Simulation summary

HSE gives monoclinic Si6CSn2Ge3 in C2, #5 (+0.8% biaxial strain in the (001) plane) a calculated smallest direct gap of 0.482 eV.

PBE0 predicts that rhombohedral In2Al3Sb4As in R3m, #160 has a calculated smallest direct gap of 1.202 eV.

v2-sregTM gives corundum-type indium sulphide (+1.5% shear strain between [0001] and [1-100]) a calculated smallest direct gap of 1.179 eV. Experimentally, unstrained In2S3 (β, I41/amd) has a smallest direct gap of 2.0 eV (300 K, optical).

DFT-LDA gives monoclinic sodium bismuth sulfide in Pm, #6 (remark: doubtful: the gap is so narrow that the bands may be crossed or inverted) a calculated smallest direct gap of 0.119 eV. In experiments on NaBiS2 (alloy, Fm-3m), the band gap is 1.4 eV (nanostructure, optical absorption).